Simulation summary

[GGA-PBE] HfZrTi2O8 (I-4m2): formation energy = -3.16 eV per atom
[BLYP] Lu2F3Cl3 (P-6m2) (remark: doubtful: it includes the strain energy of another functional's geometry): formation energy = -2.76 eV per atom
[PET-OMat-S (machine-learned potential)] α-MgLiN (F-43m): formation energy = -0.69 eV per atom
[PBE+D3(BJ)] boron phosphide (P63/mmc): formation energy = 0.01 eV per atom [measured: BP (F-43m): formation enthalpy = -115 kJ/mol (give or take 0.024, from β-rhombohedral boron and white phosphorus, at 298 K, by fluorine combustion calorimetry)]
[DFT-LDA] GaBP2 (P-4m2): formation energy = -0.23 eV per atom
[GGA-PBEsol] Mn6ZnInC2 (P4/mmm): formation energy = -0.05 eV per atom
[GGA-PBEsol] Cs5Cd2As3 (I4/mmm): formation energy = -0.17 eV per atom
[PBE+D3] K2NaAlAs2 (Ibam): formation energy = -0.63 eV per atom
[rev-vdW-DF2] TaMo2ReS8 (P2/m): formation energy = -0.76 eV per atom
[WC] Ta3WVC5 (Imm2) (remark: doubtful: it includes the strain energy of another functional's geometry): formation energy = -0.45 eV per atom
[GGA-PBE] AlInO3 (P63/mmc): formation energy = -2.23 eV per atom
[SevenNet-l3i5 (machine-learned potential)] GeBi2Se2Te2 (I-4m2): formation energy = -0.16 eV per atom
[PET-MAD-S 1.6 (machine-learned potential)] In3GaP3Sb (Pm): formation energy = -0.29 eV per atom
[r²SCAN] sodium scandium tetrafluoride (R-3m): formation energy = -3.84 eV per atom
[r²SCAN] Ba2TiSnO6 (Pmm2) (remark: doubtful: it includes the strain energy of another functional's geometry): formation energy = -2.94 eV per atom
[RPBE] Te2MoO9 (P4/mmm) (remark: doubtful: it includes the strain energy of another functional's geometry): formation energy = -0.89 eV per atom